Hf-Au compound HfAu$_{2}$ [I4/mmm, #139], at 6 gigapascals by r2SCAN → average volume per atom 17.7 A^3/atom
CrFe2Ni5 [I4/mmm], -1% biaxial strain in the (001) plane by r2SCAN (remark: doubtful: it relaxed to a cell whose proportions differ from the given one's by over 8%) → average volume per atom 11.3 A^3/atom
uranium gold silicide (UAu$_{2}$Si$_{2}$) [P4/nmm, #129] by PET-OMat-S (machine-learned potential) (remark: not the ground state) → average volume per atom 18.9 A^3/atom
iridium cobalt ruthenium silicide (Ir$_{2}$CoRuSi$_{2}$) [P3m1, #156] by PBEsol → average volume per atom 12.7 A^3/atom
Zr-Co-Ni compound Zr$_{2}$Co$_{2}$Ni [Immm, #71], under biaxial strain of +1.6% in the (001) plane by r2SCAN → average volume per atom 15.1 A^3/atom
SbTeSe$_{3}$ [P2$_{1}$/m, #11], at 6 gigapascals by PET-MAD-S 1.6 (machine-learned potential) → average volume per atom 24.7 A^3/atom
Al$_{2}$Cd$_{2}$Se$_{3}$Te$_{2}$ [P-3m1, #164] by rev-vdW-DF2 → average volume per atom 27.5 A^3/atom
magnesium silver fluoride (Mg$_{2}$AgF$_{5}$) [Cmcm, #63], under biaxial strain of -2% in the (001) plane by SevenNet-l3i5 (machine-learned potential) → average volume per atom 12.8 A^3/atom
chalcopyrite ZnSiP$_{2}$ [I-42d, #122], under biaxial strain of +1.6% in the (001) plane by PBEsol → average volume per atom 19.0 A^3/atom
RhSn [P213], at 1.5 GPa by BEEF-vdW → average volume per atom 17.7 A^3/atom [expt.: RhSn (P213) at ambient pressure: volume = 16.92 Å³/atom (diffraction)]
powellite (MoCaO$_{4}$), at 6 gigapascals by HSE06 → average volume per atom 12.3 A^3/atom [expt.: MoCaO4 (I41/a) at ambient pressure: volume = 12.99 Å³/atom (298 K, diffraction)]
Mg-Pd-Cu compound MgPd$_{3}$Cu$_{2}$ [P-3m1, #164], under biaxial strain of +4.5% in the (10-10) plane by r2SCAN-L → average volume per atom 14.8 A^3/atom
hafnium tantalum tin telluride (HfTaSnTe$_{6}$) [P3m1, #156], uniaxially strained by +1% along [11-20] by r2SCAN+D3(BJ) → average volume per atom 30.3 A^3/atom
Sc-Fe-In-Sn compound Sc$_{2}$FeIn$_{4}$Sn$_{2}$ [I4/mmm, #139] by MACE-MPA-0 (machine-learned potential) → average volume per atom 22.9 A^3/atom
Ca-Mg-Ru compound CaMg$_{2}$Ru [Cmcm, #63] by r2SCAN → average volume per atom 22.1 A^3/atom
La2Sc4As2S [Cm], -2.4% biaxial strain in the (001) plane by PET-OMat-S (machine-learned potential) → average volume per atom 23.5 A^3/atom
lutetium sulfide (Lu$_{2}$S$_{3}$) [Pnma, #62], uniaxially strained by +1% along [001] by r2SCAN → average volume per atom 20.5 A^3/atom
HgAg$_{2}$GeSe$_{2}$Te$_{2}$ [C2, #5] by r2SCAN → average volume per atom 29.4 A^3/atom
rutile VO2 [P42/mnm], -1.5% uniaxial strain along [110] by r2SCAN → average volume per atom 9.7 A^3/atom [expt.: unstrained VO2 (P42/mnm): volume = 9.77 Å³/atom (diffraction)]
Mg2LaSbO6 [R3] by HSE06 → average volume per atom 12.1 A^3/atom
Y-Zr-Rh compound Y$_{2}$Zr$_{2}$Rh$_{3}$ [R-3m, #166] by PBEsol → average volume per atom 20.7 A^3/atom
Rh [Fm-3m] by PET-MAD-S 1.6 (machine-learned potential) → average volume per atom 13.8 A^3/atom [expt.: volume = 13.75 Å³/atom (diffraction)]
Na2FeH4 [Fmmm], spins parallel by LDA → average volume per atom 8.9 A^3/atom
strontium oxide (SrO$_{2}$) [Pnma, #62] by rMS-RPBEl → average volume per atom 18.3 A^3/atom [expt.: SrO2 (I4/mmm): volume = 13.76 Å³/atom (diffraction)]
La-Au-Sn compound LaAu$_{4}$Sn [F-43m, #216] by PBEsol → average volume per atom 20.8 A^3/atom
Ti-Co-Cu compound Ti$_{4}$CoCu$_{3}$ [I4mm, #107], under biaxial strain of -1.6% in the (001) plane by PBEsol → average volume per atom 13.4 A^3/atom
CdMg$_{2}$S$_{2}$Te [Cmc2$_{1}$, #36], under biaxial strain of +4.5% in the (001) plane by HSE06 → average volume per atom 27.8 A^3/atom
barium cadmium phosphide (BaCd$_{2}$P$_{2}$) [P-3m1, #164], under biaxial strain of +3% in the (11-20) plane by PET-OMAD-S (machine-learned potential) → average volume per atom 25.8 A^3/atom
IrCoAl2 [P4/mmm], +2% biaxial strain in the (001) plane by MS1 → average volume per atom 12.7 A^3/atom
Ba2AgCd4Al3 [P-4m2] by r2SCAN → average volume per atom 26.1 A^3/atom
Hf$_{2}$GeSiO$_{8}$ [P-4m2, #115] by PET-MAD-S 1.6+D3(BJ) (machine-learned potential) → average volume per atom 11.7 A^3/atom
CdPb$_{3}$S$_{2}$Se$_{2}$ [R3m, #160] by HSE06 → average volume per atom 26.2 A^3/atom